{"compound": "Cu₃V", "space_group": "P4/mmm", "method": "r2SCAN", "lattice parameter a [Å]": 2.510, "lattice parameter c [Å]": 7.537, "density [g/cm3]": 8.450, "mean nearest-neighbour (NN) spacing [Å]": 2.510, "Cu–neighbour distance averaged over the 12 closest atoms [Å]": 2.550}
{"compound": "L12 AlCu₃", "method": "r2SCAN", "lattice parameter a [Å]": 3.643, "density [g/cm3]": 7.477, "mean nearest-neighbour (NN) spacing [Å]": 2.576}
{"compound": "aluminum niobate", "space_group": "P2₁/c", "method": "r2SCAN", "lattice parameter a [Å]": 5.418, "lattice constant b [Å]": 4.605, "lattice parameter c [Å]": 5.482, "density [g/cm3]": 4.911, "mean nearest-neighbour (NN) spacing [Å]": 1.918, "cell angle beta (conventional cell) [°]": 114.6}
{"compound": "AlInPSb", "space_group": "Pmm2", "system": "at 1.5 GPa", "method": "r2SCAN", "lattice parameter a [Å]": 4.179, "lattice constant b [Å]": 4.254, "lattice parameter c [Å]": 5.993, "density [g/cm3]": 4.591, "mean nearest-neighbour (NN) spacing [Å]": 2.510, "minimum first-shell distance around Sb [Å]": 2.621}
{"compound": "Cu2CdSiSeTe3", "space_group": "Cm", "system": "-1% uniaxial strain along [100]", "method": "HSE06", "lattice parameter a [Å]": 8.462, "lattice constant b [Å]": 8.606, "lattice parameter c [Å]": 7.188, "density [g/cm3]": 5.668, "mean nearest-neighbour (NN) spacing [Å]": 2.478, "minimum first-shell distance around Se [Å]": 2.317}
{"compound": "Ga₂Fe₂YC", "space_group": "P4/mmm", "system": "-1.5% biaxial strain in the (001) plane", "method": "r2SCAN", "lattice parameter a [Å]": 3.771, "lattice parameter c [Å]": 5.560, "density [g/cm3]": 7.394, "mean nearest-neighbour (NN) spacing [Å]": 2.212, "minimum first-shell distance around C [Å]": 1.885, "d_max from C to its first coordination shell [Å]": 1.885}
{"compound": "ZnCaBa₂", "space_group": "Cmm2", "method": "r2SCAN", "lattice parameter a [Å]": 5.645, "lattice constant b [Å]": 5.650, "lattice parameter c [Å]": 10.82, "density [g/cm3]": 3.657, "mean nearest-neighbour (NN) spacing [Å]": 3.486, "Ca–neighbour distance averaged over the 4 closest atoms [Å]": 3.211}
{"compound": "Al₂PtRh", "space_group": "I4/mmm", "method": "r2SCAN", "lattice parameter a [Å]": 4.054, "lattice parameter c [Å]": 6.712, "density [g/cm3]": 10.60, "mean nearest-neighbour (NN) spacing [Å]": 2.631, "shortest interatomic distance involving Rh [Å]": 2.631}
{"compound": "In₃AlN₂PAs", "space_group": "P1", "method": "HSE06", "lattice parameter a [Å]": 5.325, "lattice constant b [Å]": 5.445, "lattice parameter c [Å]": 6.365, "density [g/cm3]": 5.560, "mean nearest-neighbour (NN) spacing [Å]": 2.143, "minimum first-shell distance around In [Å]": 2.201}
{"compound": "B8 aluminum arsenide", "system": "-2.4% biaxial strain in the (0001) plane", "method": "r2SCAN", "lattice parameter a [Å]": 3.671, "lattice parameter c [Å]": 6.012, "density [g/cm3]": 4.824, "mean nearest-neighbour (NN) spacing [Å]": 2.598, "minimum first-shell distance around Al [Å]": 2.598, "d_max from Al to its first coordination shell [Å]": 2.598, "observed": "unstrained AlAs (zincblende, F-43m): density 3.76 g/cm³"}
{"compound": "magnesium orthogermanate", "space_group": "Fd3̄m", "method": "HSE06", "lattice parameter a [Å]": 8.247, "density [g/cm3]": 4.387, "mean nearest-neighbour (NN) spacing [Å]": 1.861, "minimum first-shell distance around Ge [Å]": 1.779, "d_max from Ge to its first coordination shell [Å]": 1.779, "observed": "a = 8.255 Å (spinel, high-pressure form), density 4.389 g/cm³ (spinel, single crystal, 298 K)"}
{"compound": "SnTiS₄", "space_group": "P3m1", "system": "-2% biaxial strain in the (0001) plane", "method": "r2SCAN+D3(BJ)", "lattice parameter a [Å]": 3.473, "lattice parameter c [Å]": 11.88, "density [g/cm3]": 3.944, "mean nearest-neighbour (NN) spacing [Å]": 2.476, "minimum first-shell distance around S [Å]": 2.431, "d_max from S to its first coordination shell [Å]": 2.520}
{"compound": "GaPdRhMg", "space_group": "F4̄3m", "method": "r2SCAN", "lattice parameter a [Å]": 6.117, "density [g/cm3]": 8.804, "mean nearest-neighbour (NN) spacing [Å]": 2.649}
{"compound": "rhombohedral barium titanate", "system": "+1.6% biaxial strain in the (0001) plane", "method": "r2SCAN", "lattice parameter a [Å]": 5.771, "lattice parameter c [Å]": 6.967, "density [g/cm3]": 5.781, "mean nearest-neighbour (NN) spacing [Å]": 2.049, "minimum first-shell distance around Ba [Å]": 2.781, "d_max from Ba to its first coordination shell [Å]": 2.940, "observed": "unstrained BaTiO3 (P4mm): density 6.08 g/cm³; unstrained BaTiO3 (R3m): a = 5.656, c = 6.953 Å (diffraction)"}
{"compound": "MoWSe₄", "space_group": "Cm", "method": "HSE06+D3", "lattice parameter a [Å]": 13.27, "lattice constant b [Å]": 3.267, "lattice parameter c [Å]": 5.660, "density [g/cm3]": 8.142, "mean nearest-neighbour (NN) spacing [Å]": 2.509, "cell angle beta (conventional cell) [°]": 98.19}
{"compound": "Al₂In₂Sc₃N₇", "space_group": "R3̄m", "method": "HSE06", "lattice parameter a [Å]": 3.119, "lattice parameter c [Å]": 53.59, "density [g/cm3]": 5.698, "mean nearest-neighbour (NN) spacing [Å]": 2.186}
{"compound": "In3AlSb4", "space_group": "Amm2", "method": "HSE06", "lattice parameter a [Å]": 4.563, "lattice constant b [Å]": 9.123, "lattice parameter c [Å]": 12.89, "density [g/cm3]": 5.314, "mean nearest-neighbour (NN) spacing [Å]": 2.753, "In–neighbour distance averaged over the 4 closest atoms [Å]": 2.820}
{"compound": "Mo₅La", "space_group": "P4/mmm", "method": "r2SCAN", "lattice parameter a [Å]": 3.180, "lattice parameter c [Å]": 10.76, "density [g/cm3]": 9.439, "mean nearest-neighbour (NN) spacing [Å]": 2.770, "La–neighbour distance averaged over the 14 closest atoms [Å]": 3.310}
{"compound": "Au₂Nb", "space_group": "P6/mmm", "method": "r2SCAN", "lattice parameter a [Å]": 4.663, "lattice parameter c [Å]": 2.743, "density [g/cm3]": 15.66, "mean nearest-neighbour (NN) spacing [Å]": 2.709, "observed": "a = 4.61, c = 2.72 Å (diffraction)"}
{"compound": "BaB2HfO6", "space_group": "R-3", "method": "HSE06", "lattice parameter a [Å]": 5.144, "lattice parameter c [Å]": 17.18, "density [g/cm3]": 5.486, "mean nearest-neighbour (NN) spacing [Å]": 1.582, "minimum first-shell distance around B [Å]": 1.369, "d_max from B to its first coordination shell [Å]": 1.369}
{"compound": "InNaK₂I₄", "space_group": "P2/m", "system": "+0.75% uniaxial strain along [010]", "method": "r2SCAN", "lattice parameter a [Å]": 8.445, "lattice constant b [Å]": 4.926, "lattice parameter c [Å]": 8.531, "density [g/cm3]": 3.592, "mean nearest-neighbour (NN) spacing [Å]": 3.406, "minimum first-shell distance around Na [Å]": 3.332}
{"compound": "AuRb₂Cl", "space_group": "R3̄m", "method": "HSE06", "lattice parameter a [Å]": 4.836, "lattice parameter c [Å]": 24.23, "density [g/cm3]": 4.095, "mean nearest-neighbour (NN) spacing [Å]": 3.405}
{"compound": "Al₂In₂As₃Sb", "space_group": "Amm2", "method": "r2SCAN", "lattice parameter a [Å]": 4.232, "lattice constant b [Å]": 8.516, "lattice parameter c [Å]": 12.03, "density [g/cm3]": 4.827, "mean nearest-neighbour (NN) spacing [Å]": 2.549}
{"compound": "SnSi₃", "space_group": "P4̄m2", "system": "at 0.5 GPa", "method": "r2SCAN", "lattice parameter a [Å]": 4.025, "lattice parameter c [Å]": 5.739, "density [g/cm3]": 3.625, "mean nearest-neighbour (NN) spacing [Å]": 2.433, "minimum first-shell distance around Sn [Å]": 2.557, "d_max from Sn to its first coordination shell [Å]": 2.557}
{"compound": "Al₆Si₅", "space_group": "R3̄c", "system": "-0.8% biaxial strain in the (0001) plane", "method": "HSE06", "lattice parameter a [Å]": 11.19, "lattice parameter c [Å]": 11.52, "density [g/cm3]": 2.410, "mean nearest-neighbour (NN) spacing [Å]": 2.450, "minimum first-shell distance around Si [Å]": 2.369, "d_max from Si to its first coordination shell [Å]": 2.589}
{"compound": "SnGe₂C", "space_group": "R3m", "system": "-1% biaxial strain in the (0001) plane", "method": "r2SCAN", "lattice parameter a [Å]": 3.743, "lattice parameter c [Å]": 18.82, "density [g/cm3]": 6.019, "mean nearest-neighbour (NN) spacing [Å]": 2.156, "minimum first-shell distance around Ge [Å]": 1.996, "d_max from Ge to its first coordination shell [Å]": 2.636}
{"compound": "defect chalcopyrite cadmium aluminum selenide", "space_group": "I4̄", "method": "r2SCAN", "lattice parameter a [Å]": 5.820, "lattice parameter c [Å]": 10.77, "density [g/cm3]": 4.389, "mean nearest-neighbour (NN) spacing [Å]": 2.437, "observed": "a = 5.747, c = 10.68 Å (defect chalcopyrite, 298 K), density 4.54 g/cm³ (tetragonal, chalcopyrite type, calculated from X-ray cell)"}
{"compound": "ZrHf₃O₈", "space_group": "P2/m", "method": "HSE06", "lattice parameter a [Å]": 4.824, "lattice constant b [Å]": 3.215, "lattice parameter c [Å]": 9.649, "density [g/cm3]": 8.374, "mean nearest-neighbour (NN) spacing [Å]": 2.080, "cell angle beta (conventional cell) [°]": 90.07}
{"compound": "InLaTe₂", "space_group": "R3m", "method": "PBEsol", "lattice parameter a [Å]": 4.531, "lattice parameter c [Å]": 24.18, "density [g/cm3]": 5.897, "mean nearest-neighbour (NN) spacing [Å]": 3.233, "La–neighbour distance averaged over the 6 closest atoms [Å]": 3.198}
{"compound": "Ga₂InP₂As", "space_group": "Imm2", "method": "r2SCAN", "lattice parameter a [Å]": 3.988, "lattice constant b [Å]": 12.04, "lattice parameter c [Å]": 5.683, "density [g/cm3]": 4.758, "mean nearest-neighbour (NN) spacing [Å]": 2.410}
{"compound": "In₂PSb", "space_group": "R3m", "method": "r2SCAN", "lattice parameter a [Å]": 4.402, "lattice parameter c [Å]": 21.68, "density [g/cm3]": 5.234, "mean nearest-neighbour (NN) spacing [Å]": 2.633, "minimum first-shell distance around Sb [Å]": 2.764, "d_max from Sb to its first coordination shell [Å]": 2.831}
{"compound": "Ba₂SSe", "space_group": "R3̄m", "method": "HSE06", "lattice parameter a [Å]": 4.606, "lattice parameter c [Å]": 22.59, "density [g/cm3]": 4.630, "mean nearest-neighbour (NN) spacing [Å]": 3.241, "minimum first-shell distance around Ba [Å]": 3.223, "d_max from Ba to its first coordination shell [Å]": 3.294}